DFT results

Ni₂Sc₂O₇ (Fd-3m) by r2SCAN meta-GGA → mean atomic volume 9.6 A^3/atom
LiBiO₃ (R3c) by r2SCAN meta-GGA → total magnetic moment per atom 0.00 Bohr magnetons per atom
SrBiS₂F (P4/nmm) by r2SCAN+rVV10 → total magnetic moment per atom 0.00 Bohr magnetons per atom
ZnTe:Ag ([Ag] = 10^16.9 cm⁻³, growth temperature 620 °C, anion share 1) by VASP (PBEsol) → common logarithm of the number of holes per cubic centimeter 18.52, acceptor depth 0.0579 eV, μ − μ_sat -0.865 eV
RhO₂H (R-3m) by r2SCAN+rVV10 → total magnetic moment per atom 0.00 Bohr magnetons per atom
wurtzite AlAs (P63mc) by HSE06 hybrid DFT → calculated Eg^dir 2.56 eV [experimental value: AlAs (F-43m): smallest direct gap = 3.1 eV]
Y₂Zr₃Pt₂Sn (Cmcm) by a learned potential, which relaxed it where DFT didn't → V (MLIP-relaxed) 21.93 A^3/atom, MLFF formation energy at the MLFF-optimized geometry -0.804 eV per atom, ΔE_hull from MLFF-only structural relaxation 85 meV per atom
ScTaF8 (Pm-3m) by r2SCAN+rVV10 → mean atomic volume 11.0 A^3/atom
vacancy on a fourfold site neighboring Sr in HfO₂ for Δμ(O) = −1.9 eV by VASP (PBEsol, Makov-Payne) → first-electron thermal trap depth below the CBM 1.23 eV
BAs, doped with 10^19.05 cm⁻³ Be, grown at 900 °C with anion share 1 and 10^0 bar of hydrogen by VASP (PBEsol) (remark: in holes, at the solubility limit) → log10 of the maximum achievable doping in cm⁻³ 19.87
B19 WIr, (001) surface plane by r2SCAN meta-GGA → surface energy σ 2.69 J/m2
Ce₂BiN₂ (I4/mmm), (103) surface plane by r2SCAN+rVV10 → surface energy σ 0.94 J/m2
Al2O3: α-Al2O3 with 1 Hf, 2 O and 1 H added, and 1 Al removed, in charge state +2, structure e82878 by r2SCAN meta-GGA → relative energy (starting structure = 0) -0.61 eV
RbGeI3 (P212121) by HSE06 hybrid DFT → calculated band gap 2.80 eV
Ta₂O₅ (I4₁/amd) by DFT (PBEsol) → mean atomic volume 13.8 A^3/atom [experimental value: Ta2O5 (Pmmm): volume = 12.73 Å³/atom (diffraction)]
Ce₂Ni₇RhP (Amm2) by r2SCAN meta-GGA → formation energy -0.54 eV per atom
AlB2-type YB₂ (P6/mmm) by DFT (PBE) → total magnetic moment per atom 0.00 Bohr magnetons per atom
Lu₂Ru₂Al (Immm) by r2SCAN meta-GGA → mass density 10.09 g/cm³, formation energy with respect to competing phases 15 meV per atom, cohesive energy per atom 5.51 eV per atom, DOS at the Fermi level 0.70 per eV per atom
LiBrO₃ (P2₁3) by HSE06 hybrid DFT → calculated band gap 6.20 eV
LaPdGe (P6₃/mmc) by r2SCAN meta-GGA → mass density 7.60 g/cm³, formation energy with respect to competing phases 26 meV per atom, cohesive energy per atom 4.96 eV per atom, DOS at the Fermi level 0.98 per eV per atom
Tl knocked out of GaP by VASP (LDA) → displacement threshold Td 14.1 eV, min. incident e⁻ energy for displacement 757 keV, Frenkel defect energy 6.39 eV, defect-pair relaxation volume -2.33 Å3
chalcopyrite CuAlS₂ (I-42d) by r2SCAN meta-GGA → mass density 3.50 g/cm³, formation energy with respect to competing phases -80 meV per atom, cohesive energy per atom 4.32 eV per atom [experimental value: density = 3.47 g/cm³ (chalcopyrite)]
KInCl₂ (Cmcm), (151) surface plane by r2SCAN+rVV10 → surface energy σ 0.23 J/m2
Sc₂CO (R-3m) by HSE06+D3 → calculated band gap 0.32 eV
Cs₂CaCl₄ (I4/mmm) by evGW0 → calculated band gap 8.59 eV
H/I-terminated Si(111) (H:I = 2:1, ε = −2.3%) by DFT (PBEsol) (remark: counted from the hydrogen-terminated face) → change in surface stress (Δf) 0.0922 N/m
Cs₃TlV₂O₆F₂ (P-3m1) by HSE06 hybrid DFT → calculated Eg^dir 4.80 eV
CaCd₄Cl₁₀ (R-3m) by G0W0@r2SCAN (with r2SCAN's spin-orbit coupling added) → minimum vertical band gap from one-shot GW with spin-orbit coupling 6.03 eV, calculated offset of the smallest direct gap above the band gap in G0W0 with SOC 0.09 eV
BaMgF4 (Cmc21) by r2SCAN meta-GGA → formation energy -4.02 eV per atom
RhF₃ (R-3c) by HSE06 hybrid DFT → calculated Eg^dir 3.33 eV
Ti3Ge (I-4) by DFT (PBEsol) → calculated band gap 0.00 eV
Tl₂Pb₅Bi₂Te₁₀ (R-3m), (0001) surface plane by r2SCAN meta-GGA → WF 5.56 eV